compound; space group; system; expt.; method; result
Nb3TiN4; P-6m2; -; -; DFT-PBE; "unit cell dimension a 2.948 angstrom; cell length c 11.33 angstrom"
trigonal ordered Ge0.625Si0.375; P3m1; substitutional phosphorus on the silicon site (site 1 of 6), 1/18 substitution; -; DFT-PBEsol; "unit cell dimension a 3.945 angstrom; cell length c 25.75 angstrom; mean dopant-site bond length (CN = 4) 2.363 angstrom; change in average atomic volume -0.324 %"
GeSc2Te4; -; substitutional iodine on the tellurium site (6-fold site) in a sheet, 1/16 substitution; -; DFT-PBEsol; "unit cell dimension a 4.109 angstrom; vertical distance between the top and bottom atoms 10.54 angstrom; mean dopant-site bond length (CN = 6) 3.101 angstrom; relative variation of the area per atom 0.009 %"
trigonal ZrSnS3Se; P3m1; substitutional antimony on the tin site, 1/4 substitution; -; PBE+D3(BJ); "unit cell dimension a 3.686 angstrom; cell length c 11.78 angstrom; mean dopant-site bond length (CN = 6) 2.640 angstrom; change in average atomic volume 0.351 %"
cubic SrTiO3; Pm-3m; -; a = 3.901 Å (cubic perovskite, ceramic, 300 K, powder XRD); DFT-PBEsol; unit cell dimension a 3.891 angstrom
tetragonal KLiTe; P4/nmm; at a (001) biaxial strain of +1.5%; unstrained KLiTe (P4/nmm): a = 4.839, c = 7.717 Å (diffraction); DFT-PBEsol; "unit cell dimension a 4.849 angstrom; cell length c 7.551 angstrom"
monoclinic Sn2Si4C5Ge; Pm; -; -; DFT-PBE; "unit cell dimension a 5.907 angstrom; unit-cell parameter b 3.327 angstrom; cell length c 8.467 angstrom; volumetric mass density 4.815 g/cm^3; average nearest-neighbor distance ⟨dNN⟩ 1.975 angstrom; lattice parameter β (conventional cell) 91.09 degrees"
HfSiO4; I41/amd; -; a = 6.572, c = 5.963 Å (zircon-type tetragonal, earlier structure determination); DFT-PBE; "unit cell dimension a 6.646 angstrom; cell length c 6.014 angstrom"
Hf2SSeTe2; Cm; -; -; PBE+D3(BJ); "unit cell dimension a 14.22 angstrom; unit-cell parameter b 3.744 angstrom; cell length c 6.528 angstrom"
rhombohedral TiTaCN; R3m; -; -; DFT-PBEsol; "unit cell dimension a 3.065 angstrom; cell length c 15.06 angstrom; volumetric mass density 10.36 g/cm^3; average nearest-neighbor distance ⟨dNN⟩ 2.149 angstrom; minimum distance between any two atoms 2.119 angstrom"
InGa3Se4; P3m1; Pb substituting for Ga (site 3 of 3), 1 in 12; -; PBE+D3(BJ); "unit cell dimension a 3.883 angstrom; cell length c 16.06 angstrom; mean dopant-site bond length (CN = 4) 2.771 angstrom; change in average atomic volume 2.267 %"
trigonal GeSSe; P3m1; substitutional antimony on the selenium site, 1/9 substitution; -; PBE+D3(BJ); "unit cell dimension a 3.522 angstrom; cell length c 6.140 angstrom; mean dopant-site bond length (CN = 3) 2.623 angstrom; change in average atomic volume 5.905 %"
trigonal ordered Ta0.5Nb0.5S2; P-3m1; -; -; PBE+D3(BJ); "unit cell dimension a 3.324 angstrom; cell length c 23.05 angstrom"
rhombohedral Hf3TiCN3; R3m; -; -; DFT-PBE; "unit cell dimension a 3.187 angstrom; cell length c 31.08 angstrom"
CaAg; Cmcm; -; a = 4.052, b = 11.447, c = 4.644 Å (single crystal, single-crystal X-ray diffraction, on the paper's own axes); DFT-PBE; "unit cell dimension a 4.117 angstrom; unit-cell parameter b 11.36 angstrom; cell length c 4.687 angstrom; volumetric mass density 4.481 g/cm^3; average nearest-neighbor distance ⟨dNN⟩ 3.048 angstrom; minimum distance between any two atoms 2.893 angstrom"
tetragonal In2AlNSb2; I-4m2; -; -; DFT-PBEsol; "unit cell dimension a 4.135 angstrom; cell length c 17.83 angstrom; volumetric mass density 5.601 g/cm^3; average nearest-neighbor distance ⟨dNN⟩ 2.453 angstrom; minimum distance between any two atoms 2.289 angstrom"